Relaxed structures from a DFT study of interstitial Fe in BaTiO3 (R3m)

They can include metastable forms and reference structures, such as a clean host or a free molecule. Learned potentials proposed many of the starting structures, and made any amorphous part.

A periodic cell (Ba12FeO36Ti12, charge +2, atomic moments summing to 2 μB), relaxed in r2SCAN with forces of up to 0.12 eV/Å left:
61
Lattice="-5.6797 6.5584 -4.6628 2.8399 8.198 4.6628 5.6797 6.5584 -4.6628" pbc="T T T"
O -1.422 12.242 -6.963
O -2.85 9.75 -6.881
O 2.848 9.84 -6.925
O 1.4 12.254 -6.941
O -0.011 14.65 -6.876
Ti 0.012 13.055 -5.923
Ba 2.845 11.481 -4.659
O 4.224 13.968 -4.677
O 2.844 6.533 -4.588
O -4.283 9.023 -4.552
O -1.405 8.995 -4.577
O 1.402 9.029 -4.608
O 4.27 9.052 -4.575
O -0.015 11.411 -4.595
O 1.463 13.847 -4.576
O -1.477 13.851 -4.574
O 2.792 16.329 -4.575
O -2.852 6.497 -4.549
Ba -0.011 15.959 -4.368
Ti -0.007 9.801 -3.622
Ti 5.672 9.863 -3.615
Ti 2.833 14.755 -3.587
Ti 2.831 5.029 -3.489
Ba 5.679 13.497 -2.618
Ba 2.806 17.999 -2.355
O -1.396 5.739 -2.293
O 1.412 5.723 -2.322
Ba -2.87 8.206 -2.321
O 0.009 8.166 -2.289
Ba 2.859 8.225 -2.324
O -1.49 10.661 -2.257
O 1.482 10.665 -2.259
O -2.89 13.074 -2.25
Ba -0.01 13.067 -2.315
O 2.886 13.078 -2.26
O 4.274 15.642 -2.278
O 4.348 10.687 -2.203
O 7.01 10.679 -2.199
O -1.414 15.532 -2.194
O 1.404 15.525 -2.21
Ti -0.036 6.572 -1.302
Ti -2.793 11.52 -1.228
Ti 2.771 11.523 -1.22
Ti -0.01 16.396 -1.192
Ti 5.671 16.471 -1.248
Fe 5.679 11.489 -1.098
O 0.006 4.908 0.049
Ba 2.824 4.913 0.005
O 1.461 7.414 -0.003
Ba -0.004 9.871 -0.044
O 7.007 12.247 0.03
O 1.43 12.286 0.043
O 4.348 12.251 0.03
Ba 2.846 14.753 -0.032
Ba 8.498 14.768 -0.016
O 2.882 9.783 0.086
O -1.434 12.283 0.053
Ti 2.827 8.198 1.068
Ti -0.02 13.137 1.113
Ba 2.859 11.458 2.311
O 1.404 9.088 2.392

A periodic cell (Ba12FeO36Ti12, charge +2, atomic moments summing to 3.9 μB), relaxed in r2SCAN with forces of up to 0.16 eV/Å left:
61
Lattice="-5.6797 6.5584 -4.6628 2.8399 8.198 4.6628 5.6797 6.5584 -4.6628" pbc="T T T"
O -1.428 12.249 -6.953
O -2.846 9.742 -6.873
O 2.849 9.842 -6.927
O 1.4 12.254 -6.95
O -0.011 14.653 -6.875
O 1.382 17.218 -6.876
Ti 0.013 13.06 -5.921
Ba 2.843 11.485 -4.652
O 4.229 13.957 -4.686
O -2.849 6.494 -4.551
O 2.842 6.527 -4.583
O -4.287 9.009 -4.561
O -1.41 8.993 -4.577
O 1.412 9.028 -4.61
O 4.272 9.043 -4.588
O -0.017 11.411 -4.603
O -1.481 13.849 -4.572
O 1.458 13.843 -4.584
O 2.801 16.318 -4.575
Ba -0.016 15.938 -4.337
Ti -0.008 9.819 -3.614
Ti 5.673 9.851 -3.63
Ti 2.829 14.758 -3.575
Ti 2.828 5.04 -3.49
Ba 5.68 13.535 -2.633
Ba 2.803 18.005 -2.354
O -1.396 5.73 -2.299
O 1.418 5.726 -2.308
Ba -2.87 8.212 -2.317
O 0.011 8.161 -2.292
Ba 2.863 8.231 -2.321
O -1.461 10.658 -2.264
O 1.454 10.661 -2.267
O -2.883 13.072 -2.254
Ba -0.007 13.075 -2.314
O 2.881 13.076 -2.266
O 4.268 15.645 -2.281
O 4.293 10.67 -2.225
O -1.415 15.526 -2.188
O 1.416 15.518 -2.213
Ti -0.035 6.586 -1.303
Ti -2.773 11.522 -1.225
Ti 2.751 11.522 -1.219
Ti -0.006 16.405 -1.181
Ti 5.664 16.49 -1.244
Fe 5.673 11.479 -1.118
Ba 2.816 4.912 0.011
O 1.46 7.414 -0.005
Ba -0.005 9.873 -0.037
O -1.428 12.277 0.043
O 1.424 12.281 0.033
Ba 2.851 14.756 -0.029
Ba 8.49 14.759 -0.017
O 0.004 4.892 0.06
O 2.873 9.781 0.083
O 4.311 12.27 0.051
O 7.042 12.257 0.053
Ti 2.829 8.2 1.07
Ti -0.018 13.155 1.13
Ba 2.873 11.459 2.299
O 1.404 9.094 2.393

A periodic cell (Ba12FeO36Ti12, charge +4, atomic moments summing to 3.8 μB), relaxed in r2SCAN with forces of up to 0.20 eV/Å left:
61
Lattice="-5.6797 6.5584 -4.6628 2.8399 8.198 4.6628 5.6797 6.5584 -4.6628" pbc="T T T"
O -1.418 12.239 -6.971
O 1.412 12.262 -6.951
O -2.842 9.744 -6.915
O 2.849 9.826 -6.937
O -0.009 14.664 -6.872
Ti 0.032 13.083 -5.9
Ba 2.831 11.491 -4.651
O -2.845 6.491 -4.56
O 2.842 6.48 -4.589
O -4.265 9.015 -4.563
O -1.408 8.994 -4.6
O 1.409 9.017 -4.622
O 4.259 9.04 -4.58
O -0.015 11.412 -4.608
O -1.472 13.852 -4.569
O 1.447 13.85 -4.585
O 2.786 16.325 -4.588
Ba -0.037 15.946 -4.358
Ti 5.671 9.826 -3.667
Ti -0.006 9.813 -3.648
Ti -2.845 5.013 -3.481
Ti 2.811 14.788 -3.547
Ti 2.823 5.085 -3.392
Ba 5.671 13.497 -2.613
O -1.414 5.726 -2.3
O 1.414 5.703 -2.327
Ba -2.863 8.218 -2.316
O 0.01 8.154 -2.295
Ba 2.852 8.228 -2.313
O -1.483 10.65 -2.282
O 1.479 10.65 -2.279
O -2.901 13.061 -2.251
Ba -0.004 13.074 -2.304
O 2.9 13.062 -2.262
O 4.269 15.628 -2.301
Ba 2.817 18.009 -2.338
O -1.406 15.527 -2.199
O 1.425 15.509 -2.245
O 4.415 10.712 -2.145
O 6.95 10.707 -2.144
Ti -0.07 6.633 -1.267
Ti 5.659 16.487 -1.257
Ti -2.685 11.537 -1.197
Ti 2.677 11.536 -1.197
Ti -0.012 16.417 -1.191
Fe 5.688 11.467 -1.1
Ba 2.822 4.927 0.013
O -1.427 7.394 -0.03
O 1.441 7.412 0
Ba -0.009 9.885 -0.04
O 4.412 12.186 -0.046
O 6.956 12.178 -0.044
O -1.462 12.28 0.041
O 1.458 12.284 0.039
Ba 2.844 14.777 -0.025
Ba 8.499 14.777 -0.016
O 0.001 4.878 0.08
O 2.882 9.786 0.075
Ti 2.815 8.208 1.082
Ba 2.861 11.455 2.32
O 1.402 9.075 2.378

A periodic cell (Ba12FeO36Ti12), relaxed in r2SCAN:
61
Lattice="-5.6797 6.5584 -4.6628 2.8399 8.198 4.6628 5.6797 6.5584 -4.6628" pbc="T T T"
O -2.843 9.778 -6.905
O 2.851 9.85 -6.905
O -1.402 12.274 -6.932
O 1.4 12.28 -6.918
O -0.003 14.694 -6.885
Ti -0.007 13.052 -5.929
Ba 5.673 6.571 -4.664
Ba 2.849 11.488 -4.651
O 4.214 13.99 -4.659
O 2.847 6.547 -4.612
O -1.402 9.018 -4.574
O 1.406 9.037 -4.589
O 4.276 9.064 -4.552
O -0.004 11.43 -4.583
O -1.473 13.863 -4.568
O 1.471 13.866 -4.563
O 2.801 16.357 -4.578
O 1.458 18.853 -4.589
O -2.844 6.535 -4.547
O -4.275 9.051 -4.543
Ba -0.003 16.004 -4.391
Ti -0.003 9.823 -3.565
Ti 5.681 9.866 -3.55
Ti 2.842 14.743 -3.573
Ba 5.681 13.468 -2.592
O 1.401 5.748 -2.288
O -1.392 5.752 -2.269
Ba -2.853 8.198 -2.306
O 0.009 8.185 -2.282
Ba 2.856 8.195 -2.323
O -1.472 10.668 -2.257
O 1.482 10.667 -2.254
O -2.874 13.103 -2.262
Ba -0.001 13.069 -2.302
O 2.881 13.102 -2.266
O 4.274 15.658 -2.27
Ba 2.833 18.008 -2.327
O 4.347 10.705 -2.182
O 7.019 10.702 -2.187
O 1.407 15.547 -2.196
O -1.407 15.552 -2.184
Ti 0.007 6.543 -1.298
Ti -2.872 11.499 -1.211
Ti 2.87 11.501 -1.211
Ti 0.004 16.393 -1.175
Ti 5.676 16.441 -1.209
Fe 5.688 11.575 -0.989
Ba 2.833 4.917 0.001
O 1.47 7.426 0.004
Ba 0.001 9.872 -0.03
Ba 2.85 14.758 -0.014
O 0.008 4.922 0.067
O 2.881 9.796 0.093
O -1.398 12.307 0.076
O 1.404 12.31 0.072
O 4.231 12.29 0.073
Ti 2.837 8.183 1.091
Ti -0.003 13.108 1.101
Ti 5.683 13.103 1.077
Ba 2.849 11.46 2.34
O 1.415 9.102 2.404

A periodic cell (Ba12FeO36Ti12, charge +1, atomic moments summing to 1.1 μB), relaxed in r2SCAN with forces of up to 0.11 eV/Å left:
61
Lattice="-5.6797 6.5584 -4.6628 2.8399 8.198 4.6628 5.6797 6.5584 -4.6628" pbc="T T T"
O -2.846 9.761 -6.918
O 2.851 9.829 -6.918
O -1.411 12.261 -6.931
O 1.402 12.265 -6.935
O -0.007 14.676 -6.887
Ti -0.012 13.042 -5.943
Ba 5.666 6.567 -4.67
Ba 2.832 11.483 -4.665
O 4.215 13.979 -4.657
O -2.848 6.517 -4.563
O 2.843 6.514 -4.611
O -4.282 9.032 -4.561
O -1.406 9.005 -4.594
O 1.402 9.018 -4.605
O 4.268 9.047 -4.567
O -0.009 11.416 -4.594
O -1.47 13.866 -4.567
O 1.455 13.871 -4.569
O 2.789 16.343 -4.583
O 1.448 18.845 -4.589
Ba -0.021 16.005 -4.437
Ti -0.014 9.809 -3.6
Ti 5.671 9.858 -3.584
Ti 2.829 14.751 -3.586
Ba 5.666 13.43 -2.607
O -1.398 5.741 -2.279
O 1.398 5.742 -2.291
Ba -2.86 8.19 -2.327
O 0.004 8.174 -2.294
Ba 2.851 8.191 -2.335
O -1.476 10.658 -2.268
O 1.481 10.655 -2.261
O -2.887 13.083 -2.26
Ba -0.004 13.062 -2.314
O 2.881 13.083 -2.266
O 4.274 15.629 -2.277
Ba 2.83 18.002 -2.345
O 4.338 10.691 -2.191
O 7.028 10.682 -2.203
O -1.411 15.541 -2.209
O 1.397 15.542 -2.227
Ti -0.006 6.551 -1.32
Ti -2.853 11.5 -1.232
Ti 2.821 11.505 -1.229
Ti -0.009 16.391 -1.206
Ti 5.667 16.447 -1.242
Fe 5.696 11.558 -1.02
Ba 2.823 4.908 -0.009
O 1.452 7.418 0.013
Ba -0.012 9.867 -0.046
Ba 2.838 14.744 -0.031
O -0.004 4.904 0.067
O 2.873 9.784 0.086
O -1.401 12.293 0.059
O 1.412 12.29 0.055
O 4.247 12.276 0.065
Ti 2.823 8.192 1.08
Ti -0.019 13.118 1.083
Ti 5.676 13.132 1.086
Ba 2.85 11.459 2.325
O 1.404 9.07 2.393

A periodic cell (Ba12FeO36Ti12, charge +3, atomic moments summing to 2.9 μB), relaxed in r2SCAN with forces of up to 0.39 eV/Å left:
61
Lattice="-5.6797 6.5584 -4.6628 2.8399 8.198 4.6628 5.6797 6.5584 -4.6628" pbc="T T T"
O -1.423 12.226 -6.978
O -2.844 9.746 -6.889
O 2.851 9.84 -6.931
O 1.406 12.25 -6.944
O -0.013 14.648 -6.871
Ti 0.028 13.067 -5.915
Ba 2.841 11.483 -4.653
O 2.845 6.508 -4.584
O -1.406 8.991 -4.583
O 1.406 9.024 -4.614
O 4.266 9.058 -4.57
O -0.018 11.411 -4.603
O -1.484 13.837 -4.576
O 1.459 13.832 -4.587
O 2.792 16.319 -4.575
O -2.849 6.494 -4.546
O -4.276 9.026 -4.544
Ba -0.024 15.906 -4.33
Ti -0.005 9.806 -3.641
Ti 5.676 9.858 -3.644
Ti 2.831 14.761 -3.578
Ti -2.856 4.978 -3.516
Ti 2.827 5.07 -3.439
Ba 5.685 13.524 -2.64
O -1.404 5.737 -2.298
O 1.413 5.711 -2.334
Ba -2.876 8.22 -2.321
O 0.009 8.157 -2.295
Ba 2.865 8.231 -2.317
O -1.49 10.655 -2.267
O 1.481 10.658 -2.27
Ba -0.008 13.073 -2.305
O 2.887 13.071 -2.266
O 4.273 15.646 -2.288
Ba 2.809 17.999 -2.35
O 4.389 10.711 -2.154
O -2.889 13.072 -2.249
O -1.415 15.53 -2.182
O 1.414 15.519 -2.211
O 6.966 10.705 -2.145
Ti -0.051 6.599 -1.294
Ti 5.667 16.489 -1.258
Ti -2.732 11.539 -1.214
Ti 2.715 11.539 -1.206
Ti -0.008 16.403 -1.194
Fe 5.677 11.477 -1.096
Ba -0.019 0.023 -0.014
Ba 2.815 4.916 0.014
O -1.45 7.405 -0.032
O 1.456 7.416 -0.015
Ba -0.004 9.883 -0.049
O 4.387 12.204 -0.025
O 6.966 12.196 -0.021
O -1.453 12.281 0.049
O 1.444 12.284 0.042
Ba 2.848 14.756 -0.038
O 0.002 4.896 0.06
O 2.876 9.78 0.082
Ti 2.825 8.197 1.063
Ba 2.874 11.456 2.309
O 1.403 9.097 2.392

A periodic cell (Ba12FeO36Ti12, charge -2), relaxed in r2SCAN with forces of up to 0.33 eV/Å left:
61
Lattice="-5.6797 6.5584 -4.6628 2.8399 8.198 4.6628 5.6797 6.5584 -4.6628" pbc="T T T"
Ba 0.038 13.15 -9.265
O 2.844 9.855 -6.952
Ba -0.009 9.848 -6.916
O 1.46 12.302 -6.922
O -1.237 12.403 -6.889
O 0.008 14.805 -6.935
O 1.389 17.193 -6.928
Ti -2.834 8.176 -5.755
Ti 2.856 8.265 -5.847
Ti 0.033 13.087 -5.708
O 2.843 6.678 -4.735
O 1.499 18.806 -4.696
O -2.848 6.515 -4.573
Ba -0.048 6.573 -4.626
O -4.278 9 -4.573
O -1.423 9.016 -4.574
O 1.409 9.048 -4.622
O 4.253 9.033 -4.638
O 0.002 11.509 -4.576
Ba 2.844 11.477 -4.6
O -1.42 13.957 -4.559
O 1.449 13.979 -4.578
O 4.233 13.971 -4.59
Ba -0.002 16.35 -4.601
O 2.841 16.414 -4.599
Ba -2.845 11.467 -4.296
Ti -2.828 4.968 -3.406
Ti 0.02 9.777 -3.436
Ti 5.682 9.792 -3.389
Ti 2.83 14.735 -3.426
Ba 5.673 13.114 -2.436
Ba 0.026 3.285 -2.269
O -1.455 5.746 -2.279
O 1.243 5.851 -2.291
Ba 2.85 8.173 -2.276
O -0.015 8.259 -2.293
O 1.418 10.642 -2.295
O 4.24 10.633 -2.313
O -2.842 13.149 -2.261
O 2.834 13.11 -2.296
O -1.445 15.542 -2.262
O 4.261 15.616 -2.284
Fe 2.851 4.937 -2.19
Ba -2.838 8.187 -2.24
O -1.404 10.662 -2.239
Ba 0.015 13.111 -2.25
O 1.421 15.546 -2.24
O -0.019 17.852 -2.203
Ti -0.004 6.542 -1.077
Ti 2.771 11.434 -1.14
Ti -2.752 11.44 -1.04
O 4.174 12.227 -0.066
O -0.003 4.944 0.04
O 2.834 9.826 0.025
O 1.42 12.275 0.037
O 1.411 7.387 0.065
Ba 0.012 9.832 0.064
O -1.434 12.286 0.066
Ti 5.664 13.135 0.573
Ti 2.875 8.201 1.241
O 1.422 9.064 2.36

A periodic cell (Ba12FeO36Ti12, charge -2, atomic moments summing to 1.9 μB), relaxed in r2SCAN with forces of up to 0.19 eV/Å left:
61
Lattice="-5.6797 6.5584 -4.6628 2.8399 8.198 4.6628 5.6797 6.5584 -4.6628" pbc="T T T"
O -2.847 9.793 -6.957
Ba -0.002 9.82 -6.972
O 2.848 9.844 -6.945
O -1.412 12.29 -6.933
O 1.413 12.284 -6.939
O -0.001 14.715 -6.916
Ti 0.01 13.06 -5.859
Ti -2.799 8.198 -5.781
Ti 2.807 8.237 -5.797
Ba 0.008 6.556 -4.653
O -2.85 6.546 -4.596
O 2.846 6.54 -4.648
Ba 5.678 6.566 -4.647
O -4.268 9.049 -4.563
O -1.432 9.004 -4.627
O 1.435 9.01 -4.634
O 4.266 9.052 -4.572
O 0 11.433 -4.624
Ba -2.839 11.48 -4.644
Ba 2.844 11.486 -4.63
O -1.446 13.882 -4.579
O 1.435 13.873 -4.596
O 2.805 16.376 -4.611
O 1.446 18.866 -4.591
Ba -0.005 16.011 -4.412
Ti -2.833 4.925 -3.477
Ti -0.001 9.839 -3.484
Ti 5.683 9.843 -3.517
Ti 2.844 14.75 -3.489
Ba 5.685 13.44 -2.592
Ba 0.007 3.266 -2.303
O -1.412 5.748 -2.293
O 1.416 5.754 -2.283
Ba -2.849 8.202 -2.292
O 0.005 8.189 -2.32
Ba 2.853 8.19 -2.301
O -1.442 10.653 -2.287
O 1.447 10.655 -2.288
Ba -0.002 13.081 -2.28
O 2.879 13.113 -2.295
O 4.258 15.624 -2.302
O 4.341 10.708 -2.215
O 7.024 10.703 -2.209
O 1.418 15.545 -2.239
O -1.437 15.551 -2.237
Ti -0.004 6.556 -1.228
Ti -2.808 11.491 -1.145
Ti 2.813 11.477 -1.139
Fe 5.682 11.56 -1.009
O 0.004 4.924 0.041
O -1.426 7.414 -0.011
O 1.445 7.428 0.007
O 2.877 9.83 0.044
Ba 0.004 9.871 0.006
O -1.424 12.291 0.04
O 1.423 12.3 0.04
O 4.235 12.309 0.067
Ti 2.838 8.198 1.182
Ti 5.684 13.109 1.16
O 2.802 6.544 2.378
O 1.443 9.068 2.371

A periodic cell (Ba12FeO36Ti12, charge +3, atomic moments summing to 2.9 μB), relaxed in r2SCAN with forces of up to 0.12 eV/Å left:
61
Lattice="-5.6797 6.5584 -4.6628 2.8399 8.198 4.6628 5.6797 6.5584 -4.6628" pbc="T T T"
O -2.724 9.816 -6.966
Ba 0.062 9.843 -6.975
O 1.348 12.34 -6.902
O 2.953 9.915 -6.832
Ti -0.062 13.046 -5.913
O 4.244 9.16 -4.727
Ba -2.832 11.434 -4.685
Ba 0.058 16.368 -4.695
O -2.788 6.535 -4.575
O 2.893 6.596 -4.635
O -1.435 8.998 -4.586
O 1.339 9.068 -4.561
O -0.122 11.484 -4.619
O 4.203 13.977 -4.572
O 1.394 14.053 -4.573
O 2.834 16.423 -4.597
O 1.446 18.895 -4.629
Ba 2.422 11.721 -4.347
Ti -0.038 9.761 -3.551
Ti 2.869 14.827 -3.591
Ti 5.821 9.75 -3.431
Ba 2.848 8.238 -2.368
Ba 5.664 13.076 -2.362
O 1.38 5.758 -2.277
O 4.256 5.772 -2.314
Ba -2.824 8.139 -2.288
O -0.046 8.154 -2.277
O 5.631 8.214 -2.348
O -1.468 10.65 -2.253
O 4.211 10.676 -2.283
O 7.082 10.651 -2.333
O -2.83 13.069 -2.287
Ba -0.011 13.124 -2.322
O -1.339 15.503 -2.296
O 4.302 15.634 -2.271
O -1.448 5.605 -2.151
O 1.397 10.668 -2.209
O 2.83 13.107 -2.195
O 1.449 15.597 -2.221
Ti 2.868 11.461 -1.252
Ti 0.142 6.609 -1.205
Ti -2.763 11.483 -1.231
Ti 5.725 16.228 -1.22
Ti 0.126 16.346 -1.207
Fe -1.422 4.088 -1.117
O -0.147 4.848 -0.051
O 1.383 2.47 0.044
O 1.403 7.317 0.035
O 4.214 7.368 0.02
O 2.856 9.731 0.028
Ba 0.044 9.825 0.005
O 4.375 12.323 0.021
Ba 2.902 14.71 0.012
Ba -2.782 14.753 -0.029
O -1.373 12.293 0.059
O 1.421 12.301 0.112
Ti 0.04 13.102 1.04
Ti 2.919 8.137 1.087
Ti 5.795 13.061 1.074
Ba 3.25 11.252 2.048
O 1.408 9.018 2.373

A periodic cell (Ba12FeO36Ti12, charge +2, atomic moments summing to 2 μB), relaxed in r2SCAN with forces of up to 0.27 eV/Å left:
61
Lattice="-5.6797 6.5584 -4.6628 2.8399 8.198 4.6628 5.6797 6.5584 -4.6628" pbc="T T T"
O -2.856 9.81 -6.912
Ba -0.046 9.84 -6.939
O -1.329 12.25 -6.885
O 0.081 14.735 -6.913
O 2.802 9.84 -6.832
O 1.439 12.322 -6.847
Ti 0.082 13.071 -5.865
Ba -2.799 11.47 -4.661
Ba -0.002 6.555 -4.625
O -4.257 9.067 -4.579
O 4.348 9.055 -4.607
Ba 2.865 11.448 -4.621
O 2.689 16.392 -4.559
O -2.865 6.59 -4.548
O -1.375 9.021 -4.526
O 1.417 9.022 -4.511
O 0.036 11.452 -4.515
O 1.379 13.921 -4.534
O 4.159 13.988 -4.52
Ti 0.025 9.811 -3.561
Ti 5.761 9.818 -3.566
Ti 2.763 14.696 -3.528
Ba 3.195 7.974 -2.601
Ba -2.805 8.216 -2.279
O 7.066 10.697 -2.271
Ba -0.022 13.07 -2.266
Ba 5.644 13.153 -2.333
O -1.389 5.806 -2.226
O 1.399 5.752 -2.246
O -1.517 10.71 -2.186
O 4.199 10.679 -2.233
O 2.777 13.086 -2.224
O -1.435 15.575 -2.244
O 1.351 15.574 -2.205
O 4.216 15.599 -2.171
O 0.1 8.266 -2.112
O 1.402 10.564 -2.108
Ti 0.028 6.448 -1.196
Ti -2.933 11.467 -1.237
Ti 2.9 11.49 -1.194
Ti -0.007 16.37 -1.225
Ti 5.669 16.386 -1.23
Fe 1.471 9.003 -1.015
Ba 5.652 9.796 0.005
Ba -2.831 14.739 -0.001
O 0.024 4.951 0.071
O 4.194 7.403 0.095
O 1.395 7.453 0.059
O 2.771 9.83 0.073
O 1.336 12.343 0.135
O 4.241 12.268 0.086
O 7.032 12.29 0.071
O -1.472 12.42 0.136
O 5.676 14.665 0.052
Ba -0.453 10.072 0.3
Ti 5.671 13.028 1.09
Ti -0.011 13.179 1.114
Ti 2.894 8.137 1.184
Ba 2.797 11.455 2.34
O 2.78 6.572 2.394
O 1.349 9.048 2.405

A periodic cell (Ba12FeO36Ti12, charge +1, atomic moments summing to 1.1 μB), relaxed in r2SCAN with forces of up to 0.20 eV/Å left:
61
Lattice="-5.6797 6.5584 -4.6628 2.8399 8.198 4.6628 5.6797 6.5584 -4.6628" pbc="T T T"
Ba 0.039 9.816 -6.973
O -2.795 9.825 -6.886
O 2.874 9.863 -6.936
O -1.419 12.302 -6.899
O 1.359 12.355 -6.884
Ti -0.045 13.015 -5.832
Ba 2.814 11.503 -4.668
O 2.917 6.54 -4.601
Ba -5.64 6.581 -4.63
O 1.38 9.034 -4.591
O 4.244 9.058 -4.62
O -0.037 11.498 -4.606
O 4.212 13.982 -4.623
O -2.747 6.633 -4.485
O -1.432 8.989 -4.531
O 1.408 13.978 -4.538
O 2.827 16.406 -4.546
O 1.452 18.887 -4.549
Ti 5.618 9.817 -3.57
Ti 2.853 14.754 -3.573
Ti 0.026 9.772 -3.515
Fe -1.306 7.421 -3.354
Ba 5.705 13.11 -2.358
Ba 0.056 3.285 -2.336
O -1.421 5.789 -2.285
O 1.387 5.771 -2.268
Ba 2.852 8.163 -2.331
O 5.586 8.251 -2.271
O 1.435 10.673 -2.263
O 4.218 10.675 -2.278
Ba 0.01 13.118 -2.32
O 2.865 13.065 -2.3
O 4.348 15.608 -2.293
O 0.04 8.248 -2.233
O -1.471 10.689 -2.232
O 7.089 10.761 -2.218
O -2.835 13.139 -2.235
O -1.365 15.588 -2.216
O 1.433 15.589 -2.217
Ba -3.214 8.372 -2.109
Ti 2.832 11.408 -1.262
Ti 5.756 16.405 -1.25
Ti 0.033 6.528 -1.197
Ti -2.835 11.531 -1.229
Ti 0.031 16.378 -1.241
Ba 3.145 14.57 -0.25
O -0.04 4.938 0.047
Ba 2.816 4.903 0.029
Ba -0.016 9.841 0.009
Ba 5.645 9.848 0.034
O 1.357 2.518 0.104
O 1.439 7.397 0.094
O 4.221 7.4 0.097
O 2.842 9.833 0.07
O 1.423 12.333 0.067
O 4.358 12.279 0.084
O -1.361 12.369 0.084
Ti 2.84 8.186 1.087
Ti 0.044 13.079 1.112
Ti 5.749 13.089 1.109
O 1.434 9.069 2.403

A periodic cell (Ba12FeO36Ti12), relaxed in r2SCAN with forces of up to 0.37 eV/Å left:
61
Lattice="-5.6797 6.5584 -4.6628 2.8399 8.198 4.6628 5.6797 6.5584 -4.6628" pbc="T T T"
O -1.329 12.301 -6.958
O 2.841 9.845 -6.875
O 1.443 12.321 -6.906
O 0.034 14.738 -6.921
O 1.404 17.166 -6.912
Ti 0.06 13.136 -5.896
Ti 2.839 8.241 -5.846
Ba -2.523 11.275 -4.88
O -2.828 6.522 -4.574
Ba -0.024 6.544 -4.613
Ba 5.661 6.552 -4.638
O -4.242 9.008 -4.597
O -1.313 8.954 -4.558
O 4.309 9.058 -4.564
O 0.093 11.416 -4.572
Ba 2.867 11.482 -4.607
O -1.432 13.915 -4.6
O 1.409 13.949 -4.594
O 2.802 16.374 -4.58
O 2.825 6.544 -4.517
O 1.463 9.014 -4.517
O 4.19 13.962 -4.521
Ti 2.772 14.784 -3.579
Ti 0.054 9.811 -3.509
Ti 5.735 9.812 -3.531
Ba 0.016 3.239 -2.297
Ba -2.785 8.179 -2.316
Ba 2.872 8.167 -2.292
O -1.418 10.633 -2.259
Ba 0.005 13.06 -2.32
O 1.391 15.543 -2.258
O 0.031 17.94 -2.294
Ba 2.866 18.014 -2.319
O -1.349 5.72 -2.185
O 1.44 5.712 -2.201
O 0.056 8.135 -2.178
O 1.416 10.613 -2.198
O 4.207 10.667 -2.201
O -2.792 13.139 -2.231
O 2.73 13.054 -2.198
O -1.393 15.543 -2.244
O 4.236 15.672 -2.197
Ba 5.325 13.295 -2.087
Ti 0.044 6.512 -1.2
Ti 2.794 11.412 -1.19
Ti -2.863 11.47 -1.234
Ti -0.015 16.304 -1.223
Ba 5.641 9.841 0.019
Ba -0.024 9.792 0.054
O 2.804 9.772 0.107
O -1.402 12.291 0.101
O 1.376 12.272 0.138
O 4.243 12.295 0.148
O 7.06 12.307 0.057
O 0.1 4.958 0.207
O 1.419 7.261 0.204
Ti 2.851 8.134 1.149
Ti -0.024 13.072 1.115
Ti 5.691 13.086 1.122
Fe 1.539 5.679 1.393
O 1.369 9.034 2.455

A periodic cell (Ba12FeO36Ti12, charge +2, atomic moments summing to 2 μB), relaxed in r2SCAN with forces of up to 0.24 eV/Å left:
61
Lattice="-5.6797 6.5584 -4.6628 2.8399 8.198 4.6628 5.6797 6.5584 -4.6628" pbc="T T T"
O -2.733 9.817 -6.956
Ba 0.058 9.843 -6.975
O 2.904 9.876 -6.862
O 1.352 12.341 -6.897
Ti -0.052 13.066 -5.912
O 4.244 9.092 -4.698
Ba -2.839 11.436 -4.685
Ba 0.044 16.375 -4.693
O -2.795 6.537 -4.582
O 2.883 6.579 -4.628
O -1.432 8.997 -4.586
O 1.34 9.064 -4.557
O -0.106 11.487 -4.611
O 1.397 14.038 -4.571
O 4.202 13.979 -4.569
O 2.834 16.419 -4.595
O 1.441 18.891 -4.624
Ba 2.462 11.699 -4.39
Ti 2.872 14.82 -3.58
Ti -0.03 9.767 -3.546
Ti 5.788 9.768 -3.48
Ba 2.846 8.228 -2.367
Ba 5.675 13.081 -2.363
O 1.393 5.76 -2.283
O 4.261 5.768 -2.312
Ba -2.832 8.151 -2.299
O -0.037 8.17 -2.275
O 5.638 8.218 -2.334
O 7.081 10.649 -2.324
O -1.468 10.653 -2.252
O 4.207 10.679 -2.291
O -2.833 13.076 -2.289
Ba -0.001 13.117 -2.317
O -1.343 15.503 -2.294
O 4.291 15.616 -2.27
O -1.431 5.667 -2.198
O 1.398 10.669 -2.213
O 2.828 13.105 -2.199
O 1.446 15.594 -2.225
Ti 2.871 11.461 -1.252
Ti 0.118 6.582 -1.211
Ti -2.771 11.482 -1.229
Ti 0.118 16.337 -1.201
Ti 5.73 16.262 -1.223
Fe -1.41 4.091 -1.125
O 1.386 2.469 0.042
O -0.088 4.888 -0.023
O 1.412 7.33 0.036
O 4.216 7.367 0.024
O 2.857 9.742 0.028
Ba 0.037 9.824 0.007
O 4.362 12.317 0.019
Ba 2.895 14.716 0.013
Ba -2.782 14.753 -0.027
O -1.379 12.294 0.058
O 1.43 12.294 0.118
Ti 2.906 8.136 1.082
Ti 0.066 13.083 1.081
Ti 5.786 13.075 1.074
Ba 3.229 11.257 2.069
O 1.406 9.017 2.374
